{"compound": "AgIn2SnBi", "space_group": "P3m1", "method": "DFT-PBEsol", "theoretical band gap E_g [eV]": 0.00}
{"compound": "Fe2Pd4CuPt", "space_group": "Cmmm", "method": "hybrid DFT (HSE06)", "theoretical band gap E_g [eV]": 0.00}
{"compound": "PtPd2", "space_group": "P-3m1", "method": "HSE12", "theoretical band gap E_g [eV]": 0.00}
{"compound": "AlIn3P4", "space_group": "P-43m", "method": "PBE0", "theoretical band gap E_g [eV]": 2.71, "experiment": "AlIn3P4 (alloy, P63mc): band gap 2.05 eV (nanostructure, 300 K, cathodoluminescence)"}
{"compound": "Ge2N2O", "space_group": "Cmc21", "system": "uniaxial [010] strain of +1%", "method": "hybrid DFT (HSE06)", "theoretical band gap E_g [eV]": 4.43}
{"compound": "MoPd2", "space_group": "I4/mmm", "method": "HSEsol", "theoretical band gap E_g [eV]": 0.00}
{"compound": "Ta2Se3", "space_group": "P21/m", "system": "-3% isotropic strain within the (010) plane", "method": "r2SCAN+SOC", "theoretical band gap E_g [eV]": 0.00}
{"compound": "Co2FeAl", "space_group": "Fm-3m", "system": "-1% biaxial strain in the (001) plane", "method": "HISS", "theoretical band gap E_g [eV]": 0.00}
{"compound": "SrCuAsF", "space_group": "P4/nmm", "method": "WC", "theoretical band gap E_g [eV]": 0.00}
{"compound": "SnSi5", "space_group": "Imm2", "method": "PBE0-1/3", "theoretical band gap E_g [eV]": 1.91}
{"compound": "SnTiSSe3", "space_group": "P3m1", "method": "HSE06+D3(BJ)", "theoretical band gap E_g [eV]": 0.46}
{"compound": "K2NiF4-type calcium orthosilicate", "system": "+3% equibiaxial strain in (100), other strain components zero", "method": "ωB97X", "theoretical band gap E_g [eV]": 11.28}
{"compound": "ordered GaTe0.5S0.5", "space_group": "P63mc", "method": "HSE06+D3", "theoretical band gap E_g [eV]": 1.46}
{"compound": "Ca2RuRhN2", "space_group": "Pmmm", "method": "DFT-PBEsol", "theoretical band gap E_g [eV]": 0.00}
{"compound": "LuVS4", "space_group": "C2/c", "system": "in the unit cell of LuNbS4", "method": "DFT-PBEsol", "theoretical band gap E_g [eV]": 0.00}
{"compound": "distrontium copper trioxide (Sr2CuO3)", "space_group": "Immm", "system": "uniaxial [001] strain of +1%", "method": "hybrid DFT (HSE06)", "theoretical band gap E_g [eV]": 0.00, "experiment": "unstrained Sr2CuO3 (single-chain cuprate, Immm): band gap 1.5 eV"}
{"compound": "AgBO2", "space_group": "C2/m", "method": "r2SCAN+rVV10", "theoretical band gap E_g [eV]": 2.02}
{"compound": "Ca2Rh", "space_group": "I4/mcm", "method": "DFT (r2SCAN)", "theoretical band gap E_g [eV]": 0.00}
{"compound": "Cr3N", "space_group": "P6322", "system": "-4.5% isotropic strain within the (0001) plane", "method": "DFT (LDA)", "theoretical band gap E_g [eV]": 0.00}
{"compound": "BaCaPd", "space_group": "P21/m", "method": "hybrid DFT (HSE06)", "theoretical band gap E_g [eV]": 0.00}
{"compound": "ordered Si0.5Ge0.5", "space_group": "P63mc", "method": "BLYP", "theoretical band gap E_g [eV]": 0.70, "experiment": "Si0.5Ge0.5 (alloy, amorphous): optical gap 1.43 eV (film, hydrogenated a-Si,Ge:H, about 50 at.% Ge, magnetron sputtered, Tauc plot)"}
{"compound": "NaHClBr", "space_group": "Cm", "system": "+1.5% equibiaxial strain in (100), other strain components zero", "method": "hybrid DFT (HSE06)", "theoretical band gap E_g [eV]": 5.57}
{"compound": "TiRuPtCu", "space_group": "Pmmm", "method": "HISS", "theoretical band gap E_g [eV]": 0.00}
{"compound": "InAl5AsSb5", "space_group": "P3m1", "system": "+1.5% isotropic strain within the (11-20) plane", "method": "hybrid DFT (HSE06)", "theoretical band gap E_g [eV]": 1.01}
{"compound": "In2LuAlSe4S2", "space_group": "P1", "method": "DD-PBE0", "theoretical band gap E_g [eV]": 1.56}
{"compound": "Sc2Co5IrB4", "space_group": "Cmmm", "method": "hybrid DFT (HSE06)", "theoretical band gap E_g [eV]": 0.00}
{"compound": "Mg2SnS3O", "space_group": "Cm", "system": "+5.4% [001]/[010] shear strain", "method": "DD-r2SCANH", "theoretical band gap E_g [eV]": 1.97}
{"compound": "Ga6AsSb5", "space_group": "P3m1", "method": "PBEsol+SOC", "theoretical band gap E_g [eV]": 0.00}
{"compound": "CdI2-type nickel(IV) oxide", "system": "+4.5% [11-20]/[0001] shear strain", "method": "MS0", "theoretical band gap E_g [eV]": 1.79}
{"compound": "ordered Mo0.25W0.75Te2", "space_group": "P-6m2", "method": "DD-PBE0", "theoretical band gap E_g [eV]": 1.38}
{"compound": "MgZnHfTiN4", "space_group": "P2/m", "system": "+2.4% biaxial strain in the (001) plane, other dimensions held", "method": "B1WC", "theoretical band gap E_g [eV]": 1.83}
{"compound": "Ti6Nb4CoPd", "space_group": "I4/mmm", "system": "+0.5% isotropic strain within the (110) plane", "method": "DFT-PBEsol", "theoretical band gap E_g [eV]": 0.00}